First-principles data

orthorhombic GaAlNAs (space group Pmm2, orthorhombic) | PET-OMat-S (machine-learned potential) | volume per atom: 16.6 Å³/atom
tetragonal RbScTiO₄ (space group I4mm, tetragonal) | PBEsol | ΔE_f: -2.74 eV/atom
orthorhombic MnFePt₂Ni₄ (space group Pmm2, orthorhombic) | PBE | volume per atom: 12.6 Å³/atom
tetragonal CrS₂ (space group I4̄2d, tetragonal) | rev-vdW-DF2 | magnetic moment per atom: 0.66 μB per atom
orthorhombic W₂GeSi₃ (space group Cmmm, orthorhombic) | PBEsol | D(E) averaged from about 0.4 eV below to about 0.4 eV above E_F: 0.161 states/eV per atom
cubic Au₂Pb (space group Fd3̄m, cubic) | r2SCAN | volume per atom: 21.9 Å³/atom; vs experiment: volume = 20.75 Å³/atom (diffraction)
orthorhombic KRbFBr (space group Pmmm, orthorhombic) | HSE06@PBE | computed band gap: 5.82 eV
orthorhombic SrTiO₃ (space group Amm2, orthorhombic) | PBE | density: 4.940 g/cm^3 | avg. NN distance r_NN: 2.065 Å | cell parameter a: 3.932 Å | lattice constant b: 5.592 Å | length of lattice vector c: 5.610 Å | minimum pair distance r_min around Ti sites: 1.890 Å; vs experiment: SrTiO3 (tausonite, cubic perovskite, Pm-3m): density = 5.12 g/cm³
tetragonal TiWRu₂ (space group P4/mmm, tetragonal) | PW91 | D(E) averaged from about 0.2 eV below to about 0.2 eV above E_F: 0.720 states/eV per atom | average Fermi velocity: 4.459 10⁵ m/s
trigonal AuCuAl₂ (space group P3̄m1, trigonal) | EAM (force field) | volume per atom: 18.1 Å³/atom
rhombohedral Zn₅Se₂Te₃ (space group R3m, rhombohedral) | PBE | cell parameter a: 4.252 Å | length of lattice vector c: 51.96 Å | density: 5.313 g/cm^3 | avg. NN distance r_NN: 2.569 Å | shortest Te–neighbor distance in the first coordination shell: 2.635 Å | first-shell Te bond distance (max.): 2.674 Å
4H-SiC, (0001) in-plane biaxial strain of -1.5% | TASK | effective mass of electrons: 0.32 m₀; vs experiment: unstrained SiC (4H, P63mc): electron mass = 0.36 m_e (300 K)
SnGeO4 (space group I41md) | r2SCAN | directionally averaged hole effective mass (harmonic mean): 1.411 m₀
trigonal NbSi₃C₂Ge₂ (space group P3m1, trigonal), under 2 GPa pressure | PBEsol | volume per atom: 14.1 Å³/atom
tetragonal SiO₂ (space group P4₂/mnm, tetragonal), using the GeO₂ cell parameters | PBEsol | computed lowest direct bandgap: 2.612 eV
orthorhombic CSi₁₁ (space group C222, orthorhombic) | PBEsol | D(E) averaged from about 0.4 eV below to about 0.4 eV above E_F: 0.348 states/eV per atom